We ran EV93 on RbCdCl2Br in No. 123 (uniaxial [001] strain of +2%, laterally clamped) and found that its mean electron mass is 0.26 electron masses. When C7H8As2O2 in No. 9 is calculated with HSE06+D3, the density is 2.188 g/cm³, the mean distance to the nearest neighbour is 1.296 Å, the lattice constant a is 10.31 Å, the lattice constant b is 13.34 Å, the lattice constant c is 6.185 Å and the β of the conventional cell is 102.1 °. We ran r²SCAN on Rb2LiAuH6 in No. 139 (-0.5% [100] uniaxial strain) and found that its energy relative to the unstrained cell is 0.071 meV/atom and its uniaxial stress, positive in tension is -0.153 GPa. When CsKCa2Sb2 in No. 99 (constrained to the CsKCa2Bi2 lattice) is calculated with DFT-LDA, the calculated band gap is 1.20 eV. When CaLaRh4Ge4 in No. 123 is calculated with MACE-MPA-0 (machine-learned potential) (remark: without LO-TO splitting), the top optical phonon is 222 cm⁻¹. When Cs2HAuCl6 in I4/mmm is calculated with GGA-PBEsol, the mean electron mass is 1.37 electron masses. We ran r²SCAN on ZrZnInAl in No. 47 and found that its volume is 18.3 Å³ per atom. In experiments on SrZnO2 (Pnma), the band gap is 3.95 eV (nanostructure, optical absorption edge). We ran r2SCAN+D3(BJ) on SrZnO2 in No. 166 (biaxial ε∥ = -2%, (10-10) plane) and found that its calculated smallest direct gap is 3.433 eV.